DFT results

formula & system & functional & E_vac − E_CBM [eV] & observed \\
\hline
alpha-GeS & freestanding sheet, 3-layer & HSE06@PBE & 3.24 & GeS (Pnma): electron affinity 4.11 eV (photoemission ionisation energy minus band gap) \\